Simulation summary

FePtPdNi [Cmmm] was studied in DFT (PBE), where its a-axis length equals 7.499 Å, its length of lattice vector b equals 10.82 Å, its lattice constant c equals 2.700 Å, its ρ equals 12.62 g/cm^3, its average nearest-neighbor distance equals 2.602 Å and its minimum first-shell coordination distance d_min of Ni equals 2.551 Å. Within DFT (r2SCAN), Ti6CN5 [C2/m] ((100) in-plane biaxial strain of +2%) is found to have an a-axis length of 5.172 Å, a length of lattice vector b of 9.206 Å, a lattice constant c of 5.317 Å, a ρ of 5.158 g/cm^3, an average nearest-neighbor distance of 2.120 Å and a minimum first-shell coordination distance d_min of N of 2.134 Å. alpha-SnSe [Pnma] (+1% uniaxial strain along [100]) was studied in rev-vdW-DF2, where its a-axis length equals 11.79 Å, its length of lattice vector b equals 4.210 Å, its lattice constant c equals 4.417 Å, its ρ equals 5.987 g/cm^3, its average nearest-neighbor distance equals 2.782 Å and its minimum first-shell coordination distance d_min of Se equals 2.782 Å. In the lab, SnSe (orthorhombic GeSe-type, Pnma) shows a = 11.507, b = 4.155, c = 4.447 Å (Pnma setting, powder diffraction, on the paper's own axes). In the lab, unstrained SnSe (Pnma) shows a density of 6.179 g/cm³. Within PBE+D3(BJ), ZnGeN2 [P-6m2] (P = 3 GPa) is found to have an a-axis length of 3.236 Å, a lattice constant c of 5.485 Å, a ρ of 5.542 g/cm^3, an average nearest-neighbor distance of 1.868 Å, a minimum first-shell coordination distance d_min of N of 1.868 Å and a longest N–neighbour distance in the first coordination sphere of 1.868 Å. Within DFT (PBEsol), Ga-I ((001) in-plane biaxial strain of -1.5%) is found to have an a-axis length of 4.431 Å, a length of lattice vector b of 7.532 Å, a lattice constant c of 4.563 Å, a ρ of 6.082 g/cm^3, an average nearest-neighbor distance of 2.472 Å and a minimum first-shell coordination distance d_min of Ga of 2.472 Å. Experiment gives Ga (A11, Cmce) a = 4.52 Å (293 K, on the paper's own axes). Experiment gives unstrained Ga (orthorhombic, Cmce) a density of 5.907 g/cm³ (293 K). WMo2 [P-3m1] was studied in DFT (LDA), where its a-axis length equals 4.412 Å, its lattice constant c equals 2.700 Å, its ρ equals 13.71 g/cm^3 and its average nearest-neighbor distance equals 2.699 Å. Within PBE+D3(BJ), MoSSe [Cm] ((100) in-plane biaxial strain of -1.2%) is found to have an a-axis length of 25.56 Å, a length of lattice vector b of 3.173 Å, a lattice constant c of 5.492 Å, a ρ of 6.310 g/cm^3, an average nearest-neighbor distance of 2.434 Å and a minimum first-shell coordination distance d_min of Mo of 2.385 Å. CoNi3Si8 [C2/m] was studied in DFT (PBEsol), where its a-axis length equals 12.56 Å, its length of lattice vector b equals 3.793 Å, its lattice constant c equals 6.546 Å, its ρ equals 4.973 g/cm^3, its average nearest-neighbor distance equals 2.301 Å and its conventional unit-cell parameter β equals 100.2 °. Within DFT (PBEsol), B2 InSb is found to have an a-axis length of 3.732 Å, a ρ of 7.559 g/cm^3 and an average nearest-neighbor distance of 3.232 Å. Experiment gives InSb (cubic -43m, F-43m) a density of 5770 kg/m³. Within DFT (PBE), zinc blende ZnS [F-43m] is found to have an a-axis length of 5.448 Å, a ρ of 4.003 g/cm^3 and an average nearest-neighbor distance of 2.359 Å. In experiments on it, a = 5.41 Å (cubic, 300 K) and the density is 4 g/cm³ (sphalerite, natural, 1.18 wt% Fe). ErHfC4 [Pmmm] (+1.5% biaxial strain in the (010) plane) was studied in DFT (PBEsol), where its a-axis length equals 2.746 Å, its length of lattice vector b equals 3.598 Å, its lattice constant c equals 6.227 Å, its ρ equals 10.63 g/cm^3, its average nearest-neighbor distance equals 1.901 Å and its minimum first-shell coordination distance d_min of Hf equals 2.379 Å. Within PBE+D3(BJ), WMoSe4 [Pmma] ((100) in-plane biaxial strain of +1%) is found to have an a-axis length of 12.69 Å, a length of lattice vector b of 3.310 Å, a lattice constant c of 5.734 Å, a ρ of 8.214 g/cm^3, an average nearest-neighbor distance of 2.535 Å and a minimum first-shell coordination distance d_min of W of 2.533 Å.